r2SCAN, for one domain at 0 K run on La₃FeO₆ (Cmc2₁) finished: size of the longitudinal piezoelectric coefficient d along c = 0.8 pC/N
DFT-r2SCAN run on VRh₂ (Cmcm) finished: largest atomic moment = 0.87 μB, magnetisation = 0.14 T, size of the spin polarisation at Fermi level = 11 %, lead of parallel spins over the best other order = 11 meV per magnetic atom
DFT-r2SCAN run on Li₃TiIn₄ (P4/mmm) finished: volume = 19 Å³/atom
Boltzmann equation in r2SCAN+rVV10 run on Cu2In2Te3S (C2) finished: share of the lattice thermal conductivity that is tunnelling between modes at 300 K by the Boltzmann equation in r2SCAN = 1.27 %, ratio of the best direction's lattice thermal conductivity to the worst's at 300 K by the Boltzmann equation in r2SCAN = 1.08, lattice thermal conductivity in its worst direction at 300 K by the Boltzmann equation in r2SCAN = 5.40 W/(m K), mean width of the phonons, as a share of their frequency, in r2SCAN with dispersion forces at 300 K = 1.6 %, mean lattice thermal conductivity at 300 K by the Boltzmann equation in r2SCAN = 5.61 W/(m K)
DFT-r2SCAN run on ZnGeAsP (I2₁2₁2₁) finished: density = 4.78 g/cm³, energy above competing phases = 7 meV/atom, cohesive energy = 3.15 eV/atom
DFT-PBEsol run on LiZn₂GaS₄ (I4̄2m), temperature: 300 finished: lattice thermal conductivity in its best direction at 300 K by the Boltzmann equation in PBEsol = 16.31 W/(m K), mean lattice thermal conductivity with one isotope of each element at 300 K by the Boltzmann equation in PBEsol = 15.89 W/(m K), share of the heat-carrying phonons' scattering that is by four-phonon collisions at 300 K by the Boltzmann equation in PBEsol = 12.3 %, free path beyond which half of the heat is carried at 300 K by the Boltzmann equation in PBEsol = 222.6 nm, lattice thermal conductivity along a at 300 K by the Boltzmann equation in PBEsol = 14.92 W/(m K), lattice thermal conductivity along b at 300 K by the Boltzmann equation in PBEsol = 14.92 W/(m K)
DFT-r2SCAN run on TaZnAl (Amm2) finished: calculated band gap = 0.0 eV
DFT-r2SCAN run on Dy₂Fe₁₄Al₃ (R3̄m), (213̄1)-oriented surface finished: surface energy = 1.9 J/m2
DFT-HSE06 run on Si₂BP (R3m) finished: complexity factor of the electrons in HSE06 = 7.1, electron mass in HSE06, in the lightest direction = 0.26 mₑ, electron mass in HSE06, in the heaviest direction = 0.31 mₑ, least vertical distance from the electrons' band to the next, near its edge, in HSE06 = 0.35 eV, assured complexity factor of the electrons in HSE06 = 7.1, assured density-of-states mass of the electrons in HSE06 = 1.09 mₑ
DFT-r2SCAN run on Sc₆Se₂S₃ (C2/m) finished: calculated band gap = 0.0 eV
perturbation theory (r2SCAN) run on Fe₃Al₂Si₃ (P1̄) finished: electronic permittivity, as AMSET was given it = 23.8
DFT-r2SCAN run on LaMn₂Ge₂ (I4/mmm), (001)-oriented surface finished: surface energy = 1.2 J/m2
r2SCANh run on Mg₂Ti₃O₈ (P6₃mc) finished: electronic permittivity = 4.32, lowest optical vibration at Γ = -81 cm⁻¹, highest vibration at Γ, with the longitudinal shift = 788 cm⁻¹
DFT-r2SCAN run on TlSb (P6₃mc) finished: volume = 38 Å³/atom [experiment: TlSb (Pm-3m): volume = 28.76 Å³/atom (diffraction)]
G0W0 with the Bethe-Salpeter equation (from r2SCAN) run on Tl3AsO4 (P63) (remark: estimated for the indirect exciton, with the direct one at 4.10 eV) finished: calculated optical gap by G0W0 and the Bethe-Salpeter equation = 3.89 eV
DFT-r2SCAN run on Tb₂Hf₂O₅Se₂ (I4/mmm) (remark: 4f levels left out) finished: calculated band gap = 2.6 eV